{"compound": "CaYCuO3", "space_group": "P2_1/c", "method": "r2SCAN", "density [g/cm³]": 4.47, "cohesive energy [eV/atom]": 5.89}
{"compound": "Cr2RuS5", "space_group": "P2_1/c", "method": "r2SCAN+rVV10", "largest atomic moment [μB]": 2.54, "magnetisation [T]": 0.00, "lead of parallel spins over the best other order [meV per magnetic atom]": -10}
{"compound": "BaSrTiF6", "space_group": "Aea2", "method": "r2SCAN+U", "remark": "the magnetic order is undecided", "largest atomic moment [μB]": 1.29, "magnetisation [T]": 0.15, "lead of parallel spins over the best other order [meV per magnetic atom]": 0.0}
{"compound": "SrSc2SiO6", "space_group": "P2_1/c", "method": "r2SCAN", "density [g/cm³]": 3.80, "energy above competing phases [meV/atom]": 47, "cohesive energy [eV/atom]": 6.67}
{"compound": "Mn3Fe8O16", "space_group": "Ama2", "method": "r2SCAN+U", "energy of formation [eV/atom]": -1.75}
{"compound": "CaCu3O4", "space_group": "Pm-3n", "method": "r2SCAN", "largest atomic moment [μB]": 0.52, "magnetisation [T]": 0.00, "lead of parallel spins over the best other order [meV per magnetic atom]": -52}
{"compound": "Al2SiO5", "space_group": "C2/c", "method": "HSE06", "theoretical band gap [eV]": 7.93, "measured": "Al2SiO5 (Pnma): band gap 9.1 eV (single crystal, XPS valence edge plus core-level electron energy loss onset)"}
{"compound": "Y2MoO5", "space_group": "P4/m", "method": "HSE06", "volume [Å³/atom]": 13.1}
{"compound": "MnFe4Al3", "space_group": "I4/mmm", "system": "(001) surface", "method": "r2SCAN", "surface energy [J/m2]": 2.08}
{"compound": "La2MgGeO6 (11-20)", "space_group": "R3", "method": "r2SCAN+U", "surface energy [J/m2]": 1.19}
{"compound": "Ti3NbAs5", "space_group": "Cc", "method": "r2SCAN+rVV10", "density [g/cm³]": 6.00, "energy above competing phases [meV/atom]": 126, "cohesive energy [eV/atom]": 4.90, "states at Fermi level [per eV per atom]": 0.52}
{"compound": "Rh2Si3Bi", "space_group": "P2_1/m", "method": "r2SCAN", "density [g/cm³]": 7.62, "energy above competing phases [meV/atom]": 78, "cohesive energy [eV/atom]": 5.02, "states at Fermi level [per eV per atom]": 0.22}